Simulation summary

| Formula | Space group | Case | Functional | Mean atomic volume [Å³ per atom] | observed |
|---|---|---|---|---|---|
| ferroelectric lithium niobate | R3c, rhombohedral | external pressure of 4 GPa | DFT-PBE | 10.5 | LiNbO3 (R3c) at ambient pressure: volume = 10.63 Å³/atom (293 K, diffraction) |
| monoclinic AlBN₂ | Cm, monoclinic | +1% equibiaxial strain in (001) | rev-vdW-DF2 | 9.3 | - |